Formula	Space group	System	Theory	Remark	Result	expt.
orthorhombic V2MoRu3Si3	Amm2	-	PBE	-	density of states within about 0.2 eV of the Fermi level 1.003 states/eV per atom	-
Re2SSe3	-	2D form	PW91	-	density of states within about 0.2 eV of the Fermi level 0.233 states/eV per atom	-
WC-type TaN	-	+2.4% [1-100] uniaxial strain, lateral dimensions fixed	r2SCAN+SOC	-	density of states within about 0.2 eV of the Fermi level 0.017 states/eV per atom	-
hexagonal CaPd5	P6/mmm	-	PBE	-	density of states within about 0.2 eV of the Fermi level 0.848 states/eV per atom	-
Ni	Fm-3m	-	PW91	-	density of states within about 0.2 eV of the Fermi level 1.595 states/eV per atom; mean Fermi velocity 2.915 10⁵ m/s; spin polarisation near the Fermi level -78.67 %; largest spin moment on one atom 0.642 μB	ordered moment = 0.6 μB (fcc, for Ni, 0 K, neutron diffraction)
trigonal VNbCN	P3m1	-	r2SCAN+rVV10	-	density of states within about 0.2 eV of the Fermi level 0.514 states/eV per atom; mean Fermi velocity 3.529 10⁵ m/s	-
hexagonal LaCu2	P6/mmm	external pressure of 2 GPa	r²SCAN	-	density of states within about 0.2 eV of the Fermi level 0.562 states/eV per atom; mean Fermi velocity 5.804 10⁵ m/s	-
L1₀-ordered AuAg	-	-	PBE	-	density of states within about 0.2 eV of the Fermi level 0.245 states/eV per atom; mean Fermi velocity 11.47 10⁵ m/s	-
orthorhombic WPtNi	Imm2	sheared by +1.2% between the [001] and [100] axes	PBE	-	density of states within about 0.2 eV of the Fermi level 0.582 states/eV per atom; mean Fermi velocity 4.585 10⁵ m/s	-
tetragonal CdSnSSe	P4/mmm	at the lattice parameters of PbSnSSe	PBE	-	density of states within about 0.2 eV of the Fermi level 0.179 states/eV per atom; mean Fermi velocity 6.728 10⁵ m/s	-
rhombohedral Hf5CB4	R-3m	-	PBEsol	-	density of states within about 0.2 eV of the Fermi level 0.476 states/eV per atom	-
cubic MgPt	P213	-	PBEsol	-	density of states within about 0.2 eV of the Fermi level 0.405 states/eV per atom	-
hexagonal Mn2AsP2	P63/mmc	+0.75% biaxial strain parallel to (11-20)	optB88-vdW	-	density of states within about 0.2 eV of the Fermi level 0.720 states/eV per atom	-
Mn3AuZn4	Cmmm	-	LDA	-	density of states within about 0.2 eV of the Fermi level 0.684 states/eV per atom; spin polarisation near the Fermi level -41.80 %; largest spin moment on one atom 2.731 μB	-
tetragonal TiNbCoAl5	P4/mmm	-	PBE	-	density of states within about 0.2 eV of the Fermi level 0.677 states/eV per atom; shear modulus (Hill average) 76.77 GPa; Young's modulus (Hill average) 191.6 GPa; elastic constant C11 195.3 GPa; elastic constant C12 125.5 GPa; elastic constant C13 69.61 GPa	-
MgGdGa	P-62m	-	PBEsol+U	doubtful	density of states within about 0.2 eV of the Fermi level 0.296 states/eV per atom; spin polarisation near the Fermi level 20.12 %	-
TaNbC2	C2/m	+1.6% uniaxial strain along [001]	PBEsol	-	density of states within about 0.2 eV of the Fermi level 0.347 states/eV per atom; energy relative to the unstrained cell 3.923 meV/atom; uniaxial stress, positive in tension 7.604 GPa	-
orthorhombic MnRuPd2	Pmmm	-	PBEsol	not the ground state	density of states within about 0.2 eV of the Fermi level 1.117 states/eV per atom; mean Fermi velocity 2.606 10⁵ m/s; spin polarisation near the Fermi level 4.21 %; largest spin moment on one atom 3.671 μB	-
cubic Eu3FeO	Pm-3m	under biaxial strain of -3% in the (110) plane, other dimensions fixed	PBEsol	doubtful	density of states within about 0.2 eV of the Fermi level 2.526 states/eV per atom; spin polarisation near the Fermi level 14.47 %	-
orthorhombic W3Al	Immm	uniaxial strain ∥ [001]: +3.6%	PBE	-	density of states within about 0.2 eV of the Fermi level 0.681 states/eV per atom; mean Fermi velocity 3.877 10⁵ m/s; energy relative to the unstrained cell 15.77 meV/atom; uniaxial stress, positive in tension 8.890 GPa	-
Sn5C3Ge2	P3m1	-	PBEsol	-	density of states within about 0.2 eV of the Fermi level 0.251 states/eV per atom	-
cubic CaLaTi2O6	Fm-3m	at the lattice parameters of CaLaRu2O6	PBE	-	density of states within about 0.2 eV of the Fermi level 0.277 states/eV per atom	-
FeB-type YNi	-	-	r²SCAN	-	density of states within about 0.2 eV of the Fermi level 0.674 states/eV per atom	-
hcp Re	P63/mmc	-	PBEsol	-	density of states within about 0.2 eV of the Fermi level 0.807 states/eV per atom	-
orthorhombic LiNb2O5	Cmmm	-	PBE	-	density of states within about 0.2 eV of the Fermi level 0.206 states/eV per atom	-
orthorhombic BaCu3O4	Cmmm	+3% biaxial strain parallel to (001)	WC	-	density of states within about 0.2 eV of the Fermi level 0.399 states/eV per atom	-
hexagonal CdTe	P63/mmc	-	LDA	-	density of states within about 0.2 eV of the Fermi level 0.228 states/eV per atom; mean Fermi velocity 4.962 10⁵ m/s	-
TiC	Fm-3m	on the lattice of VC	LDA	-	density of states within about 0.2 eV of the Fermi level 0.140 states/eV per atom; shear modulus (Hill average) 265.6 GPa; Young's modulus (Hill average) 667.2 GPa; elastic constant C11 959.4 GPa; elastic constant C12 203.7 GPa; elastic constant C44 209.1 GPa	unstrained TiC (Fm-3m): shear modulus = 186 GPa (single crystal, 298 K), C44 = 175 GPa; unstrained TiC (NaCl structure, Fm-3m): C12 = 113 GPa; unstrained TiC (fcc, Fm-3m): Young's modulus = 470 GPa; unstrained TiC (halite, Fm-3m): C11 = 513 GPa (single crystal)
cubic Sn	Pm-3m	-	PBEsol	-	density of states within about 0.2 eV of the Fermi level 0.554 states/eV per atom; mean Fermi velocity 13.36 10⁵ m/s; shear modulus (Hill average) 15.00 GPa; Young's modulus (Hill average) 41.27 GPa; elastic constant C11 125.6 GPa; elastic constant C12 20.52 GPa	Sn (I41/amd): shear modulus = 20.8 GPa, Young's modulus = 44.3 GPa (298 K, commercially pure)
In4PSb3	P3m1	-	SCAN	-	density of states within about 0.2 eV of the Fermi level 0.043 states/eV per atom	-
trigonal TaWSSe3	P3m1	uniaxial strain ∥ [11-20]: -2%	LDA	-	density of states within about 0.2 eV of the Fermi level 0.451 states/eV per atom	-
MoSi2-type Ti2Pd	-	-	PBE	-	density of states within about 0.2 eV of the Fermi level 0.657 states/eV per atom; mean Fermi velocity 3.960 10⁵ m/s; Drude plasma energy (mean over directions) 4.385 eV; Drude plasma energy (in the basal plane) 4.598 eV; Drude plasma energy (along c) 3.926 eV; resistivity times mean free path, ρλ (mean over directions) 11.39 10⁻¹⁶ Ω m²	-